We ran M06-SX on Mg2CdO3 (P4/nmm) and found that its calculated lowest direct bandgap is 3.358 eV.
We ran HSE06 hybrid DFT on In3Ga2P2Sb3 (C2, no. 5) (-0.8% biaxial strain parallel to (010)) and found that its calculated lowest direct bandgap is 0.845 eV.
We ran r2SCAN meta-GGA on Ba2ZrTiO6 (C2/m, no. 12) (in the Sr2ZrTiO6 lattice) and found that its calculated lowest direct bandgap is 2.965 eV.
Experimentally, unstrained CuGaS2 (I-42d) has a band gap of 2.4 eV. When chalcopyrite copper gallium sulfide (-0.75% biaxial strain parallel to (001)) is calculated with evGW0@PBEsol, the calculated lowest direct bandgap is 1.916 eV.
We ran HSE06 hybrid DFT on InGa3P4 (P3m1, no. 156) (-3.6% biaxial strain parallel to (10-10)) and found that its calculated lowest direct bandgap is 1.232 eV, its elastic strain energy is 32.65 meV per atom and its avg. in-plane stress (+ = tension) is -6.944 GPa.
When LiCuSc2S4 (I-42m, no. 121) is calculated with MVS, the calculated lowest direct bandgap is 2.088 eV.
We ran r2SCAN meta-GGA on Mg5ZnO6 (P4/mmm) (+1% biaxial strain in the (001) plane) and found that its calculated lowest direct bandgap is 4.476 eV.
When Na2TiSe3 (Imm2) (on the lattice of Ag2TiSe3) is calculated with r2SCAN meta-GGA, the calculated lowest direct bandgap is 2.094 eV.
We ran r2SCAN meta-GGA on LiHfPtIn (F-43m, no. 216) (in the LiHfPtAl lattice) and found that its calculated lowest direct bandgap is 2.292 eV.
We ran DFT (PBEsol) on Ga4AlPAs4 (R3m, no. 160) (-2.25% biaxial (0001) strain at constant perpendicular cell length) and found that its calculated lowest direct bandgap is 0.945 eV.
When CaCd2Ga2N4 (Cm, no. 8) is calculated with evGW@r2SCAN, the calculated lowest direct bandgap is 0.971 eV.
When BP (F-43m) is measured, the smallest direct gap is 4.25 eV (film, photo- and electroreflectance). We ran TASK on zinc blende boron phosphide (F-43m, no. 216) (-2.4% [001] uniaxial strain, lateral dimensions fixed) and found that its calculated lowest direct bandgap is 3.361 eV.
We ran r2SCANh on Ag2HgGeS2Te2 (C2) (-4.5% uniaxial strain along [010]) and found that its calculated lowest direct bandgap is 0.729 eV.
As measured, BN (hexagonal (layered), P63/mmc) has a smallest direct gap of 6.42 eV (film, 300 K, photocurrent excitation spectroscopy). We ran DFT-LDA on wurtzite boron nitride and found that its calculated lowest direct bandgap is 8.176 eV.
We ran optPBE-vdW on AlTe (Fmm2) and found that its calculated lowest direct bandgap is 1.589 eV.
Experimentally, YNbO4 (C2/c) has a band gap of 4.1 eV (powder, absorption edge and luminescence excitation). We ran mTASK on fergusonite yttrium niobate and found that its calculated lowest direct bandgap is 5.106 eV.